First-principles data

1. BiInGa<sub>2</sub>O<sub>6</sub> (R-3), R-3 ordering, 0% unlike pairs: PBE+D3 (remark: doubtful: it relaxed to a cell whose proportions differ from the given one's by over 8%) enthalpy of formation -1.57 eV per atom
2. Li<sub>4</sub>Mn<sub>3</sub>In<sub>3</sub>O<sub>12</sub> (F222): DFT-r2SCAN magnetic moment 0.46 μB per atom
3. Pb2HfSnO6 (P4mm), -1% biaxial strain in the (001) plane: DFT-PBEsol E<sub>strained</sub> − E<sub>unstrained</sub> 2.581 meV/atom, average in-plane stress (tensile positive) -2.729 GPa
4. In3GaTe4 (Pm): PBE+D3(BJ) (remark: without LO-TO splitting) highest phonon wavenumber at q = 0 (without LO–TO splitting) 234 1/cm
5. SbGaSe2Te (R3m): DFT (LDA) (remark: doubtful: it includes the strain energy of another functional's geometry) enthalpy of formation -0.24 eV per atom
6. Al<sub>2</sub>InN<sub>3</sub> (P-3m1): DFT-r2SCAN enthalpy of formation -0.80 eV per atom
7. ordered Hf<sub>0.5</sub>Zr<sub>0.5</sub>O<sub>2</sub> (Pc), under 1.5 GPa pressure: DFT-PBE electron band mass 1.55 mₑ
8. rocksalt LiCl (Fm-3m), biaxial ε<sub>∥</sub> = -1%, (001) plane: WC (remark: doubtful) hole effective mass (harmonic mean over directions) 1.077 mₑ
9. cubic perovskite BaNbO<sub>3</sub> (Pm-3m): DFT-r2SCAN volume per atom 13.8 Å^3/atom; vs observed: volume = 13.18 Å³/atom (diffraction)
10. MoOS (F-43m), +5.4% shear deformation between [001] and [110]: DFT-PBE lowest optical-branch frequency at the BZ center (negative for an imaginary mode) 222.6 1/cm
11. ordered Cd<sub>0.4</sub>Zn<sub>0.6</sub>S (R3m), biaxial ε<sub>∥</sub> = -1%, (11-20) plane: Stillinger-Weber (force field) E<sub>strained</sub> − E<sub>unstrained</sub> 2.071 meV/atom, average in-plane stress (tensile positive) -1.556 GPa
12. Sr<sub>2</sub>HfTiO<sub>6</sub> (P4/mmm), -1.5% (100) biaxial strain, out-of-plane dimension fixed: CHGNet 0.3.0 (machine-learned potential) E<sub>strained</sub> − E<sub>unstrained</sub> 7.482 meV/atom, average in-plane stress (tensile positive) -6.119 GPa
13. CdHg<sub>2</sub>Zn<sub>2</sub>Te<sub>5</sub> (Imm2), +2.25% strain along [100], no Poisson relaxation: PET-OMAD-S+D3(BJ) (machine-learned potential) (remark: without LO-TO splitting) highest phonon wavenumber at q = 0 (without LO–TO splitting) 185 1/cm
14. TiW<sub>2</sub>Ta<sub>2</sub> (Cm): DFT-PBE electronic DOS in a window of about ±0.2 eV centered on the Fermi energy 1.103 states/eV per atom
15. ordered MoS<sub>0.5</sub>Se<sub>1.5</sub> (P-6m2): GFN1-xTB (tight binding) (remark: doubtful: it relaxed to a cell whose proportions differ from the given one's by over 8%) hole effective mass (harmonic mean over directions) 1.500 mₑ
16. PtVSe4 (C2/m, monoclinic), ε_biax = +2.4% in the (100) plane: PBE+D3(BJ) longest Pt–X distance (X = first-shell neighbor) 2.550 angstrom, lattice strain Δd/d<sub>0</sub> of the (100) planes -2.514 %
17. Sn2MgS3 (P4/nmm): rev-vdW-DF2 enthalpy of formation -0.70 eV per atom
18. ordered AlP<sub>0.4</sub>As<sub>0.6</sub> (R3m): PET-MAD-S 1.6 (machine-learned potential) elastic constant C<sub>44</sub> 37.42 GPa, Hill-averaged Poisson ratio 0.253, Vickers hardness H<sub>V</sub> from an empirical formula 6.408 GPa, v<sub>L</sub> (polycrystal) 6.345 km/s, shear sound speed (polycrystalline) 3.646 km/s, Θ<sub>D</sub> (elastic) 430.7 K
19. TaP (P-6m2): DFT (LDA) volume per atom 15.2 Å^3/atom
20. Ba<sub>2</sub>SnTiO<sub>6</sub> (P4/mmm), under 8 GPa pressure: DFT-PBE a 4.052 angstrom, cell length c 8.068 angstrom, mass density 6.734 g/cm^3, average nearest-neighbor distance ⟨d<sub>NN</sub>⟩ 2.159 angstrom, smallest first-neighbour distance of oxygen 1.942 angstrom, longest O–X distance (X = first-shell neighbor) 2.092 angstrom
21. Sn<sub>2</sub>PtTe<sub>6</sub> (P-3m1): LDA (VWN) (remark: doubtful) electronic DOS in a window of about ±0.2 eV centered on the Fermi energy 0.528 states/eV per atom
22. ordered Zr<sub>0.5</sub>Hf<sub>0.5</sub>N (P-6m2): PET-OMat-S (machine-learned potential) elastic constant C<sub>44</sub> 114.1 GPa, Hill-averaged Poisson ratio 0.252, v<sub>L</sub> (polycrystal) 6.408 km/s, shear sound speed (polycrystalline) 3.689 km/s, Θ<sub>D</sub> (elastic) 533.6 K
23. ZrPtSi (F-43m): DFT-PBEsol B<sub>0</sub> 174 GPa
24. AuSbSe<sub>2</sub> (P3m1): DFT-PBEsol volume per atom 28.5 Å^3/atom